lanthanum zinc molybdenum oxide (La2ZnMo3O10) [No. 119] | GGA-PBE (remark: doubtful) | highest spin magnetic moment among all atomic sites: 0.634 Bohr magnetons
ordered Zr0.5Ti0.5Si [No. 65] | DFT-LDA | enthalpy of formation: -0.60 eV/atom
antifluorite Rb2S [Fm-3m], -1% biaxial strain in the (001) plane | HSE06@PBE | calculated smallest direct gap: 3.292 eV
Ti2TaRu3 [P4/mmm] | GGA-PBEsol | mass density: 11.02 g cm⁻³ | mean NN distance: 2.654 Å | cell parameter a: 3.071 Å | c: 9.262 Å | mean distance between the tantalum site and the 14 closest atoms: 2.868 Å
ordered Cd0.2Mg0.8O [No. 8] | PET-OMat-S (machine-learned potential) (remark: without LO-TO splitting) | ω_max(Γ): 570 cm-1
barium zirconium lead oxide (Ba2ZrPbO6) [No. 123], constrained to the Ba2TiPbO6 lattice | GGA-PBEsol | mean NN distance: 2.223 Å | mean distance between the zirconium site and the 6 closest atoms: 2.053 Å
1T-SnSe2 [P-3m1], +3% biaxial strain in the (0001) plane | SevenNet-0+D3(BJ) (machine-learned potential) | elastic strain energy: 12.32 meV/atom | mean in-plane normal stress in the tension-positive convention: 2.548 GPa
IrCo2 intermetallic [No. 164], +1.2% [0001] uniaxial strain | MACE-MPA-0 (machine-learned potential) (remark: not the ground state) | elastic strain energy: 2.126 meV/atom | uniaxial stress σ (positive in tension): 4.527 GPa
ordered Si0.25Ge0.75C [No. 215], -1% [001] uniaxial strain | GGA-PBEsol | mass density: 5.344 g cm⁻³ | mean NN distance: 1.924 Å | minimum distance from C to its nearest neighbors: 1.897 Å | longest C–neighbour distance in the first coordination sphere: 1.969 Å | mean strain normal to the load axis: 0.270 %
Pt3SnSSe7 [No. 156], (0001) plane strained biaxially by +2.4%, remaining dimensions unchanged | PBE+D3(BJ) | mean NN distance: 2.583 Å | minimum distance from Se to its nearest neighbors: 2.547 Å | longest Se–neighbour distance in the first coordination sphere: 2.740 Å
39R-carborundum, -1.5% equibiaxial strain in (11-20) | EDIP (force field) | volume: 10.2 Å^3/atom; vs experiment: unstrained SiC (P3m1): volume 10.33 Å³/atom (diffraction)
TiMoAlC [P-3m1], +1% biaxial strain in the (0001) plane | PBE+rVV10L | N(E) within ~0.2 eV of E_F: 0.302 states/eV per atom
CdHgS2 [R-3m] | r2SCAN+rVV10+SOC (remark: doubtful: it includes the strain energy of another functional's geometry) | enthalpy of formation: -0.45 eV/atom
barium calcium iron oxide (BaCa2Fe6O12) [No. 174] | PBE+U | calculated band gap on the k-point mesh, which may exceed the true gap (0 if below 0.1 eV): 2.10 eV
WPt6Al6 intermetallic [No. 8], -2% equibiaxial strain in (001) | r²SCAN | calculated bandgap energy: 0.00 eV
PbGe2SiO8 [No. 3], constrained to the SnGe2SiO8 lattice | GGA-PBE (remark: doubtful) | direction-averaged hole mass m_h (harmonic mean): 2.642 m_0
platinum beryllium silicide (Pt2BeSi) [No. 225], constrained to the Pt2BeGa lattice | GGA-PBEsol | calculated bandgap energy: 0.00 eV
IrCu intermetallic [No. 123] | GGA-PBE | frequency of the lowest Γ-point optical mode (negative values denote imaginary frequencies): 159.1 cm-1
Na6Cl5I [No. 65] | HSE06@PBE | calculated bandgap energy: 5.70 eV
ordered Ga0.5Al0.5Sb [No. 156] | WC | volume: 29.4 Å^3/atom
ordered PtReS3.5Se0.5 [No. 156] | PBE+D3(BJ) | mass density: 8.253 g cm⁻³ | mean NN distance: 2.421 Å | cell parameter a: 3.310 Å | c: 22.61 Å | mean distance between the platinum site and the 6 closest atoms: 2.431 Å
Sc2S2Se [No. 119] | PW91 | volume: 24.4 Å^3/atom
hexagonal close-packed aluminium | PET-OMat-S (machine-learned potential) | Voigt–Reuss–Hill shear modulus: 13.66 GPa | polycrystalline Young's modulus (Hill): 38.67 GPa | c11: 121.7 GPa | c12: 69.34 GPa | c13: 53.03 GPa | c33: 97.93 GPa; vs experiment: Al (Fm-3m): shear modulus 26 GPa (typical value), Young's modulus 69 GPa (wire)
Ge6SSe3Te2 [No. 12], pressure: 4.5 GPa | PET-OMat-S (machine-learned potential) | volume: 22.1 Å^3/atom
tungsten molybdenum nitride (W2MoN3) [No. 156] | PET-MAD-S 1.6 (machine-learned potential) (remark: without LO-TO splitting) | ω_max(Γ): 728 cm-1
LiEuIr [Pnma] | PBE+U | calculated band gap on the k-point mesh, which may exceed the true gap (0 if below 0.1 eV): 0.00 eV
C15 Al2Ca [No. 227] | LAK | N(E) within ~0.2 eV of E_F: 0.396 states/eV per atom
platinum disulphide (PtS2), two-dimensional crystal, +1.2% equibiaxial in-plane strain | PET-MAD-S 1.6+D3(BJ) (machine-learned potential) (remark: without LO-TO splitting) | ω_max(Γ): 321 cm-1
tin tungsten telluride (SnWTe4) [No. 10] | rev-vdW-DF2 | mean distance between the tellurium site and the 3 closest atoms: 2.894 Å
ordered Hg0.25Zn0.75S0.5Se0.5 [No. 38] | WC | CBM effective mass: 0.08 m_0
NiVO3 [Cmcm] | r²SCAN | highest spin magnetic moment among all atomic sites: 1.652 Bohr magnetons
ordered Si0.5Ge0.5 [No. 51], +1.2% equibiaxial strain in (100) | GFN1-xTB (tight binding) (remark: without LO-TO splitting) | ω_max(Γ): 426 cm-1; vs experiment: Si0.5Ge0.5 (diamond-type random alloy, Fd-3m): highest zone-centre phonon 490 cm⁻¹ (film, 300 K, Raman scattering)